Within r2SCAN, a neutral Sn-on-Ir antisite (site 2 of 3) in Sc2Ir3Sn2 [R3m] (28-atom cell) is found to have an average outward breathing displacement of the defect's nearest neighbours of 0.091 angstrom and a largest displacement of a host atom of 0.162 angstrom.
Within PBEsol, a (100)-oriented slab of TiPdNiAu (~8 Å thick, outermost Au replaced by Cu) is found to have a work function of 4.38 eV.
Cd5SSeTe3 [Cm] was studied in HSEsol, where its calculated widest band gap in the vicinity of the Fermi level equals 0.863 eV and its calculated occupied-unoccupied gap equals 0.863 eV.
Within LDA, Sr3Ru4Sn4 [I-43m] is found to have a density of states within about 0.4 eV of the Fermi energy of 0.681 states/eV per atom.
Within r2SCAN+D3(BJ)-ATM, a (11-20) slab of RbCaCO3F [P-6m2] (12.8 Å thick film) is found to have a calculated Eg of 4.65 eV.
Within PBEsol, Pt6Cu3NiAl6 [I4mm] is found to have a density of states within about 0.4 eV of the Fermi energy of 0.385 states/eV per atom and a mixing enthalpy with respect to P4mm Pt3Cu2Al3 and P4mm Pt3Ni2Al3 of -14.55 meV/atom.
An ultrathin sheet of Ca2MnI6 [R-3] (1L) was studied in rVV10, where its net spin moment equals 0.56 μB per atom.
Within r2SCAN+SOC, a neutral vacant Nb site in NbVMo2 [Fm-3m] (relative to the pure elements, supercell of 32 atoms) is found to have a ΔEf of 3.71 eV.
Within r2SCAN, a (100) slab of Ti4NiBi2 [I4/mcm] (10.5 Å thick film) is found to have a density of states within about 0.2 eV of the Fermi energy of 1.042 states/eV per atom.
Within PBEsol, a (010)-oriented slab of Mn3Fe2Co (around 8 Å in thickness, indices relative to the ordered structure's axes) (remark: doubtful) is found to have a calculated Eg of 0.00 eV.
Within r2SCAN, Se substituting for S (next to 5 Cd and 1 Sn) in Cd3SnS4 [P4/mmm] (substituted fraction x = 1/16) is found to have a lattice parameter along the a axis of 3.939 angstrom, a lattice parameter c of 11.06 angstrom, a mean dopant-site bond length (CN = 6) of 2.826 angstrom and a relative change in volume per atom of 0.815 %.
Within HSE03, Mg2Au2Ag [P4/mbm] (remark: doubtful) is found to have a density of states within about 0.4 eV of the Fermi energy of 0.261 states/eV per atom.
A (10-10) slab of PbAl2ZrO6 [P-3m1] (9.0 Å thick film) was studied in HSE06, where its calculated lowest direct band-gap energy E_dir equals 3.669 eV.
When SnO2 (phase not stated) is measured, the electron affinity is 4.3 eV (conduction band minimum relative to vacuum). A (001) slab of SnO2 [Pnma] (5.6 Å thick film) was studied in HSE06, where its electron affinity χ equals 5.99 eV.
A (100) slab of RbKCaH4 [I4mm] (4.4 Å thick film) was studied in r2SCAN, where its specific surface energy equals 0.28 J m-2.
A (100) slab of V10Co [C2/m] (10.4 Å thick film) was studied in MEAM (force field), where its specific surface energy equals 2.71 J m-2.
When NiCuSb2 (P-3m1) is measured, the volume is 18.26 Å³/atom (diffraction). Within MACE-MPA-0 (machine-learned potential), NiCuSb2 [P-3m1] is found to have a volume per atom of 18.7 Å3/atom.
Within PBEsol, Ta substituting for Ti (6-fold site) in epsilon-TiO (substituted fraction x = 1/18) is found to have a ΔE_sub of 2.45 eV.
ordered BeGeP0.5Sb1.5 [C2] was studied in PBEsol, where its polycrystalline shear modulus in the Voigt-Reuss-Hill approximation equals 41.58 GPa, its aggregate Young's modulus Y (VRH) equals 102.5 GPa, its maximum zone-centre phonon frequency ω_max of the modelled cell equals 581.0 1/cm, its Poisson's ratio (Voigt–Reuss–Hill average) equals 0.233, its polycrystalline longitudinal elastic wave velocity vl equals 4.847 km/s and its S-wave velocity of the polycrystalline material equals 2.860 km/s.
Within HSE12, a neutral interstitial Cu atom in MoVS3Se [Pmm2] (calculated in a cell of 24 atoms) is found to have a density of states within about 0.4 eV of the Fermi energy of 0.233 states/eV per atom.
Within PBEsol, Fe substituting for Al in ScAl2N3 [I-4m2] (substituted fraction x = 1/10) is found to have a calculated widest band gap in the vicinity of the Fermi level of 0.973 eV and a calculated occupied-unoccupied gap of 0.973 eV.
Within r2SCAN+SOC, Ga substituting for Zn in Ca2Rh3Zn [R-3m] (substituted fraction x = 1/4) is found to have a ΔE_sub of -0.79 eV.
Experimentally, PbI2 (P-3m1) has a band gap of 2.4 eV. Within r2SCAN+D3(BJ), 6H-PbI2 [P3m1] is found to have a calculated Eg of 2.65 eV.
A (010) slab of ordered In0.5Al0.5P0.5As0.5 [Cm] (10.2 Å thick film) was studied in HSE06, where its average nearest-neighbor distance equals 2.422 angstrom, its height difference between the highest and lowest nuclei in the film equals 8.869 angstrom and its smallest interatomic separation equals 2.314 angstrom.
Within OFR2, a neutral vacant B site (5-fold site) in YTaCo4B4 [P4/mmm] (relative to the pure elements, supercell of 40 atoms) (remark: doubtful: it includes the strain energy of another functional's geometry) is found to have a ΔEf of 3.16 eV.
Within PBEsol, a neutral Ti vacancy in Zr3Ti3NiSb2 [P31m] (27-atom cell) is found to have a density of states within about 0.4 eV of the Fermi energy of 0.992 states/eV per atom.
In substituting for Zn in AuCu4Zn4 [I4/mmm] (substituted fraction x = 1/12) was studied in PBEsol (remark: doubtful), where its ΔE_sub equals 0.56 eV.
Within PBEsol, a (11-20) slab of Zr2O [P-3m1] (6.5 Å thick film) is found to have a specific surface energy of 1.99 J m-2.
Ir substituting for W in scheelite SrWO4 (substituted fraction x = 1/4) was studied in HSE06, where its calculated occupied-unoccupied gap equals 1.770 eV, its total spin magnetic moment of the cell equals 1 μB and its largest local magnetic moment (spin contribution) equals 0.454 μB.
Within rMS-RPBEl, YGa4 [Imma] (remark: doubtful: it includes the strain energy of another functional's geometry) is found to have a formation energy from the elements of -0.47 eV atom⁻¹.
A (001) slab of Sr2AlO4 [I4/mmm] (18.7 Å thick film) was studied in HSE06 (remark: doubtful: it includes the strain energy of another functional's geometry), where its specific surface energy equals 0.57 J m-2.
A (001) slab of NbRh [P2/m] (11.3 Å thick film) was studied in OFR2 (remark: doubtful: it includes the strain energy of another functional's geometry), where its specific surface energy equals 2.25 J m-2.